compound  space group  case  functional  remark  result  experiment
MgPb2I6  P-31m  -  r2SCAN+D3(BJ)  -  computed direct band gap 2.906 eV  -
Al2Ga2InP5  Imm2  -  MGGAC  -  computed direct band gap 2.185 eV  -
AlY2N3  P-3m1  -  HSE03  -  computed direct band gap 2.342 eV  -
Pb3ZnO4  Pmm2  -  r2SCAN+rVV10  -  computed direct band gap 2.283 eV  -
Rb3CuI2  Immm  +1.5% biaxial strain in the (001) plane  DFT-HSE06  -  computed direct band gap 2.742 eV; energy difference ΔE with respect to the unstrained lattice 1.077 meV per atom; average of the two in-plane principal stresses (tension taken as positive) 0.222 GPa  -
AuBa2Sb  Fm-3m  under biaxial strain of +4.5% in the (001) plane, other dimensions fixed  M08-HX  -  computed direct band gap 3.152 eV  -
InAlLu2O6  P21/c  -  r2SCAN0+SOC  -  computed direct band gap 6.897 eV  -
B5N2P2As  I-4m2  ε_[001] = -3%, uniaxial  DFT-HSE06  -  computed direct band gap 0.934 eV; energy difference ΔE with respect to the unstrained lattice 11.29 meV per atom; uniaxial stress σ (positive in tension) -12.44 GPa  -
ZnBe2Se2Te  I-4m2  -  DFT-HSE06  -  computed direct band gap 3.123 eV; directional harmonic mean hole mass ⟨1/m_h*⟩⁻¹ 0.319 m_0  -
open-framework elemental silicon (Si24)  -  -0.5% (010) biaxial strain  DD-r2SCANH  -  computed direct band gap 1.171 eV  unstrained Si (Cmcm): smallest direct gap = 1.51 eV (single crystal, optical absorption)
Ca2BaAs2  P-3m1  lattice parameters set to BaCa2P2 values  ωB97X  -  computed direct band gap 6.453 eV  -
Cu3AsS4  P-43m  +3% (111) biaxial strain  DFT-HSE06  doubtful  computed direct band gap 0.752 eV  unstrained Cu3AsS4 (Pmn21): smallest direct gap = 1.44 eV (optical and photocurrent spectra)
SrCa2SSe2  Immm  -  QSGW  -  computed direct band gap 4.844 eV  -
In2PSb  I-42d  -  r2SCAN+rVV10  -  computed direct band gap 0.403 eV  -
beta-arsenic(III) telluride  -  -  HISS  -  computed direct band gap 0.612 eV  As2Te3 (monoclinic, C2/m): band gap = 1.0 eV (0 K)
aluminium phosphide  P42/mnm  -  DFT-PBEsol  -  computed direct band gap 1.737 eV  AlP (phase not stated): smallest direct gap = 3.62 eV (77 K)
Ga2CO  P-4m2  -  PBE0-1/3  -  computed direct band gap 3.221 eV  -
Zn2CdMg2S5  I-4m2  -  TASK  -  computed direct band gap 4.014 eV  -
NaHSe  R3m  -  HSE03  -  computed direct band gap 3.292 eV  -
ZnHg2SeTe2  Imm2  ε_[100] = -1.2%, uniaxial  DFT-HSE06  -  computed direct band gap 0.308 eV; energy difference ΔE with respect to the unstrained lattice 0.729 meV per atom; uniaxial stress σ (positive in tension) -0.621 GPa  -
Sr3BAsO3  P63/mmc  -  DFT-HSE06  -  computed direct band gap 2.959 eV  -
AlB2P2As  I-4m2  +1.5% (100) biaxial strain  r2SCAN+D4  -  computed direct band gap 0.866 eV  -
PbZnK2O4  P2/m  -  mBJ  -  computed direct band gap 2.712 eV  -
Na2AsPS4  P1  -  DFT-r2SCAN  -  computed direct band gap 1.796 eV  -
TlCs4Cl5  I4  ε_[100] = -1.2%, uniaxial  DFT-HSE06  -  computed direct band gap 5.249 eV  -
Al3P2As  I-4m2  +0.5% (001) biaxial strain  DFT-HSE06  -  computed direct band gap 2.588 eV; energy difference ΔE with respect to the unstrained lattice 0.411 meV per atom; average of the two in-plane principal stresses (tension taken as positive) 0.655 GPa  -
Al4ScCuO8  R3m  -  HSEsol  -  computed direct band gap 3.014 eV; Voigt–Reuss–Hill shear modulus 95.61 GPa; polycrystalline Young's modulus (Hill) 247.8 GPa; c11 331.9 GPa; c12 125.2 GPa; c13 125.7 GPa  -
SNF  P-421c  -  DD-r2SCANH  -  computed direct band gap 6.907 eV  -
Y2CS  R3m  -1.5% biaxial strain in the (11-20) plane  PBEsol0  -  computed direct band gap 1.642 eV  -
Sn2CdI6  C2/m  -  HISS  -  computed direct band gap 2.764 eV  -
SrMg2N2  P-3m1  -  MN12-SX  -  computed direct band gap 3.081 eV  -
KRb4H5  R-3m  under biaxial strain of -3% in the (0001) plane, other dimensions fixed  DSH  -  computed direct band gap 5.825 eV  -